Measurements on CaC2 (I4/mmm) find a highest zone-centre phonon of 1858 cm⁻¹ (Raman). Calculations on CaC2-III [C2/m] with DFT (r2SCAN) (remark: without LO-TO splitting) yield a maximum zone-center phonon frequency (no LO-TO splitting) of 1931 1/cm.

Calculations on Al3CuPr [I4mm] with DFT (r2SCAN) yield a high-frequency edge of the phonon DOS of 348 1/cm, an average phonon frequency ⟨ω⟩ of 207 1/cm, a θD (from mean phonon frequency) of 398 K, a max. phononic bandgap width of 22 1/cm, a zero-point energy (ZPE) of 38.5 meV/atom and an isochoric specific heat capacity (298 K) of 0.398 kJ/(kg K).

With r2SCAN+U, we obtain for langasite TaFe3Ba3Si2O14 (T/K = 600) a phonon thermal conductivity along the a axis of 1.2 W m-1 K-1, a lattice contribution to the b-axis thermal conductivity of 1.2 W m-1 K-1 and a lattice thermal conductivity along the c axis of 1.6 W m-1 K-1.

With r2SCAN + SOC, we obtain for valence-band holes in ordered Cd0.25Zn0.75O [P3m1] (remark: The undoped crystal's own electrons and holes change the coefficient by 10 μV/K or more up to 10¹⁸ per cm³ at 600 K and up to 10¹⁹ at 900 K, and the second set's often at heavier doping and lower temperature too. Those values, of which some even have their sign reversed, hang on the gap, and on giving electrons and holes the same relaxation time. r2SCAN usually makes a gap too narrow. HSE06 gives these bands a gap of 1.70 eV) a peak τ-scaled power factor σS²/τ at 300 K of 9.7 ×10¹⁰ W/(m K² s), a peak τ-scaled power factor σS²/τ at 600 K of 19 ×10¹⁰ W/(m K² s) and a peak τ-scaled power factor σS²/τ at 900 K of 33 ×10¹⁰ W/(m K² s).